SnGeSe2 (P21/m), sheet, 1 layer by HSE06@PBE → ionization energy 5.0 eV
2H-WSe2, S atom occupying a Se lattice site, 1 in 16 by PBE+D3(BJ) → calculated widest gap near the Fermi level 0.862 eV, calculated gap between filled and empty levels 0.862 eV; vs experiment: undoped WSe2 (P63/mmc): band gap 1.35 eV (295 K, optical absorption and photoresponse)
Ta4As3P (C2) by PBE0+D3(BJ) (remark: doubtful) → calculated gap between filled and empty levels 0.868 eV
Hf6NbVN8 (P2/m) by MACE-MPA-0 (machine-learned potential) → volume 11 Å³/atom